C16H22Br6F2As2Sn [P-1, triclinic] was studied in SevenNet-l3i5+D3(BJ) (machine-learned potential), where its min. optical phonon freq. at Γ (imag. as negative) equals 20.75 1/cm. MgGeO3 ilmenite was studied in optPBE-vdW, where its mean atomic volume equals 10 Å³/atom. When it is measured, the volume is 9.67 Å³/atom (diffraction). Within DFT-r2SCAN, Hf2TiVO8 [Pmm2, orthorhombic] (-1.6% uniaxial strain along [010]) is found to have a mean atomic volume of 12 Å³/atom. MgCd3SeTe3 [Amm2, orthorhombic] was studied in WC (remark: doubtful: it includes the strain energy of another functional's geometry), where its E_f equals -0.5 eV/atom. cubic perovskite AlBiO3 [Pm-3m, cubic] was studied in DFT-r2SCAN, where its calculated minimum direct energy gap equals 2.435 eV. Within rev-vdW-DF2, Sr2FeMoO6 [P4/mmm, tetragonal] (remark: doubtful: it includes the strain energy of another functional's geometry) is found to have an E_f of -2.5 eV/atom. Within DFT-r2SCAN, MnRu5Si4 [P4/mmm, tetragonal] (remark: not the ground state) is found to have a mean atomic volume of 13 Å³/atom. RbKPb2Bi2 [P3m1] was studied in DFT-HSE06, where its E_f equals -0.3 eV/atom. Zr4AlCN4 [Imm2, orthorhombic] was studied in DFT-r2SCAN (remark: doubtful: it includes the strain energy of another functional's geometry), where its E_f equals -1.6 eV/atom. Pd5Ag [C2/m, monoclinic] (-1% biaxial strain in the (001) plane) was studied in EAM (force field), where its mean atomic volume equals 15 Å³/atom. Within GW (G0W0@r2SCAN), Ga3Al2P4Sb [Imm2, orthorhombic] is found to have a calculated VBM–CBM gap of 1.7 eV. Within DFT-r2SCAN, Sn3GeSi8 [Cm, monoclinic] is found to have a mean density of states in a window of roughly ±0.4 eV centred on E_F of 0.092 states/eV per atom. Sc2PdRh [P4/mmm] was studied in PET-OMat-S (machine-learned potential), where its shear modulus (VRH average) equals 46.92 GPa, its modulus of elasticity (Hill average) equals 124.7 GPa, its elastic constant C11 equals 187.4 GPa, its elastic constant C12 equals 84.13 GPa, its elastic constant C13 equals 95.08 GPa and its elastic constant C33 equals 170.2 GPa. Within WC, Al2SiSe [I-42d, tetragonal] (at 4 GPa) is found to have a calculated VBM–CBM gap of 1.0 eV. Within r2SCAN+D3(BJ), As [C2/m, monoclinic] is found to have a bulk modulus of 43 GPa. In the lab, As (R-3m) shows a bulk modulus of 63.1 GPa (298 K). Within EV93, GaAl2P3 [Cc, monoclinic] (-1% uniaxial strain along [100]) is found to have an orientationally averaged effective hole mass (harmonic average) of 0.377 m0. TaCu4Al3 [P4/mmm] was studied in PET-OMat-S (machine-learned potential), where its elastic constant C44 equals 96.36 GPa, its isotropic Poisson ratio (VRH) equals 0.341, its polycrystalline P-wave velocity equals 5.070 km/s, its shear sound speed (polycrystalline) equals 2.494 km/s and its θ_D from the mean sound velocity equals 349.5 K. Au2Al2GeO6 [C2/m, monoclinic] was studied in SOGGA11-X, where its calculated VBM–CBM gap equals 3.8 eV. Within DFT-r2SCAN, FeCoNi6 [P4/mmm, tetragonal] (remark: without LO-TO splitting) is found to have a highest optical phonon frequency at Γ of 295 1/cm. MoPt [Pmma] was studied in RPA@r2SCAN, where its E_f equals -0.4 eV/atom. NaLi2Ba3SbBi2 [Ima2, orthorhombic] was studied in vdW-DF, where its effective mass of electrons equals 0.27 m0. NaInTiF6 [P312, trigonal] was studied in DFT-PBEsol, where its elastic constant C33 equals 25.16 GPa, its elastic constant C44 equals 10.01 GPa, its isotropic Poisson ratio (VRH) equals 0.354, its polycrystalline P-wave velocity equals 3.331 km/s, its shear sound speed (polycrystalline) equals 1.581 km/s and its θ_D from the mean sound velocity equals 206.4 K. Within HSE06+D3, C2N2 [Pbca, orthorhombic] (at 2 GPa) is found to have a calculated VBM–CBM gap of 5.8 eV. PbCd3S4 [Pm] (+1.5% biaxial strain in the (001) plane) was studied in TM (remark: doubtful: it relaxed to a cell whose proportions differ from the given one's by over 8%), where its mean atomic volume equals 26 Å³/atom. Within MACE-MPA-0 (machine-learned potential), Ni2Ag3Cu2 [C2/m, monoclinic] is found to have a bulk modulus of 112 GPa. PbSiGe6 [I-4, tetragonal] (-0.75% biaxial strain in the (110) plane) was studied in DFT-PBEsol, where its mean density of states in a window of roughly ±0.2 eV centred on E_F equals 0.032 states/eV per atom, its strain energy E_s equals 1.199 meV atom⁻¹ and its average in-plane normal stress (+ tensile, − compressive) equals -1.032 GPa. TlSbF8 [Amm2, orthorhombic] was studied in WC (remark: doubtful: it relaxed to a cell whose proportions differ from the given one's by over 8%), where its mean atomic volume equals 14 Å³/atom. Within DFT-r2SCAN, Au2Al2C3 [R3m, rhombohedral] (at 4.5 GPa) is found to have a lattice constant a of 3.361 Å, a c-axis lattice parameter of 27.86 Å, a ρ of 8.848 g/cm³, a nearest-neighbor distance averaged over all atoms of 1.989 Å, a shortest Al–X distance (X in the first shell) of 1.946 Å and a maximum first-shell bond length around aluminum of 2.088 Å. Within DFT-r2SCAN, BaCu3InS4 [Ama2, orthorhombic] is found to have a mean atomic volume of 21 Å³/atom. In4AlAs3Sb2 [Imm2, orthorhombic] was studied in MACE-MPA-0 (machine-learned potential), where its shear modulus (VRH average) equals 20.13 GPa, its modulus of elasticity (Hill average) equals 53.10 GPa, its isotropic Poisson ratio (VRH) equals 0.319, its Vickers hardness (empirical model) equals 3.039 GPa, its polycrystalline P-wave velocity equals 3.837 km/s and its shear sound speed (polycrystalline) equals 1.977 km/s. Mn2N [Pnnm, orthorhombic] was studied in PET-OMat-S (machine-learned potential), where its min. optical phonon freq. at Γ (imag. as negative) equals 154.3 1/cm. Within HSE12s, SrAu2Al2 [P4/nmm, tetragonal] is found to have a mean atomic volume of 21 Å³/atom.